Calculated properties

| Formula | Space group | Case | Functional | Remark | Result | experimental value |
|---|---|---|---|---|---|---|
| hexagonal HgIn | P$\bar{6}$m2 | - | CHGNet 0.3.0 (machine-learned potential) | - | V/N 27.4 A^3/atom | HgIn (R-3m): volume = 24.25 Å³/atom (diffraction) |
| hexagonal MoSTe | P6$_{3}$mc | - | PBE+D3(BJ) | - | formation energy -0.60 eV per atom | - |
| orthorhombic InAlPAs | Pmm2 | +0.5% [001] uniaxial strain | PBEsol | without LO-TO splitting | top zone-centre optical mode 398 cm-1 | - |
| monoclinic Co$_{8}$Si$_{3}$Ge | Pm | ferromagnetic configuration | PBEsol | - | unit-cell edge length a 4.847 Å; length of lattice vector b 3.693 Å; c 7.015 Å; theoretical density 8.311 g/cm^3; mean nearest-neighbour distance 2.294 Å; β angle of the conventional unit cell 90.13 ° | - |
| trigonal ZrPtS$_{4}$ | P3m1 | - | PBE | - | calculated smallest direct gap 1.150 eV | - |
| trigonal Sn$_{2}$Re$_{2}$S$_{7}$Se | P3m1 | - | PBE+D3(BJ) | - | V/N 19.9 A^3/atom | - |
| trigonal GeSi$_{2}$ | P$\bar{3}$m1 | - | PW91 | - | V/N 21.8 A^3/atom | - |
| monoclinic PbCr$_{3}$O$_{7}$ | P2$_{1}$/m | - | PBE+U | - | V/N 11.9 A^3/atom | - |
| Ag2NiSn | Pm | +2.4% biaxial strain in the (001) plane | PBE | - | V/N 17.9 A^3/atom | - |
| α-AlPO$_{4}$ | - | +3% [11$\bar{2}$0] uniaxial strain | CHGNet 0.3.0 (machine-learned potential) | - | V/N 14.3 A^3/atom | unstrained AlPO4 (P3121): volume = 12.86 Å³/atom (diffraction) |
| orthorhombic InGaNAs | Pmm2 | - | PBE | - | density of states within about 0.2 eV of the Fermi energy 0.238 states/eV per atom; Fermi velocity averaged over the Fermi surface 4.857 10⁵ m/s; direction-averaged ω$_{p}$ 2.967 eV; direction-averaged ρλ 30.33 10⁻¹⁶ Ω m² | - |
| tetragonal Pb$_{2}$ZrTiO$_{6}$ | P4/mmm | at 5 GPa | PBEsol | doubtful | electron effective mass m* 0.72 mₑ | - |
| monoclinic Na$_{5}$InSe$_{2}$S$_{2}$ | P2$_{1}$ | - | HSE06@PBE | - | calculated VBM–CBM gap 2.65 eV | - |
| orthorhombic Hf$_{3}$ZrTiN$_{5}$ | Imm2 | (001)-plane biaxial strain: +0.75% | r2SCAN | - | maximum first-shell bond length around zirconium 2.309 Å; strain along the (001) plane normal -0.505 % | - |
| orthorhombic BaTiO$_{3}$ | Amm2 | +0.75% [001] uniaxial strain | PET-OMat-S+D3(BJ) (machine-learned potential) | - | strain energy 0.336 meV atom⁻¹; longitudinal stress in uniaxial tension (+) or compression (−) 1.075 GPa | - |
| monoclinic Pd$_{2}$CoNiTi$_{2}$Si$_{2}$ | Pm | - | PBEsol | - | theoretical density 7.541 g/cm^3; mean nearest-neighbour distance 2.430 Å; unit-cell edge length a 4.957 Å; length of lattice vector b 4.068 Å; c 5.270 Å; β angle of the conventional unit cell 91.53 ° | - |